Calculated properties

KScS₂ [R-3m]; r2SCAN meta-GGA; lattice constant a: 3.826 Å; lattice constant c: 21.77 Å [expt.: a = 3.811 Å (single crystal, single-crystal X-ray diffraction)]
Pt₄Ag₅ [I4/mmm], Zn_Pt defect, 1 in 12; r2SCAN meta-GGA; lattice constant a: 8.555 Å; lattice constant c: 3.986 Å; mean distance from the doped site to its 12 nearest neighbours: 2.816 Å; change in volume per atom: -0.408 %
tetragonal Heusler FeRh₂Sn; r2SCAN meta-GGA; lattice constant a: 4.133 Å; lattice constant c: 6.991 Å [expt.: a = 4.15, c = 6.912 Å (tetragonally distorted Heusler, 293 K)]
ordered In₀.₂Ga₀.₆Al₀.₂Sb [Cm]; GGA-PBEsol; lattice constant a: 7.603 Å; lattice constant b: 4.390 Å; lattice constant c: 18.10 Å
η-carbide Nb₃Cr₃C, Sc_Nb defect, 1 in 12; r2SCAN meta-GGA; lattice constant a: 11.52 Å; mean distance from the doped site to its 2 nearest neighbours: 2.221 Å; change in volume per atom: 0.541 %
La₂AgIr₃Ge₄ [C222], Mn_Ir defect (4-fold site), 1 in 9; r2SCAN meta-GGA; lattice constant a: 6.166 Å; lattice constant b: 6.179 Å; lattice constant c: 10.23 Å; mean distance from the doped site to its 4 nearest neighbours: 2.712 Å; change in volume per atom: 1.014 %
HgZn₅Te₆ [R3], Br_Te defect (site 2 of 4), 1 in 12; GGA-PBEsol; lattice constant a: 7.566 Å; lattice constant c: 21.20 Å; mean distance from the doped site to its 4 nearest neighbours: 2.777 Å; change in volume per atom: 1.070 %
Pd₆BBi₂ [Fm-3m], Sn_Bi defect, 1 in 8; r2SCAN meta-GGA; lattice constant a: 8.400 Å; mean distance from the doped site to its 12 nearest neighbours: 2.900 Å; change in volume per atom: -0.847 %
Fe₃Pt₄Ni₅ [P-4m2]; r2SCAN meta-GGA; lattice constant a: 3.746 Å; lattice constant c: 10.88 Å
Y₂BiO₂ [I4/mmm], Hf_Y defect, 10% Hf; r2SCAN meta-GGA; lattice constant a: 3.857 Å; lattice constant c: 13.18 Å; mean distance from the doped site to its 4 nearest neighbours: 2.063 Å; change in volume per atom: -2.932 %
TaNi8 [I4/mmm], Fe substituting for Ni (next to 11 Ni and 1 Ta), 1 in 24; r2SCAN meta-GGA; lattice constant a: 7.556 Å; lattice constant c: 3.535 Å; mean distance from the doped site to its 12 nearest neighbours: 2.504 Å; change in volume per atom: 0.545 %
ordered Ga₀.₂Al₀.₈Sb [I-4]; GGA-PBEsol; lattice constant a: 9.738 Å; lattice constant c: 6.159 Å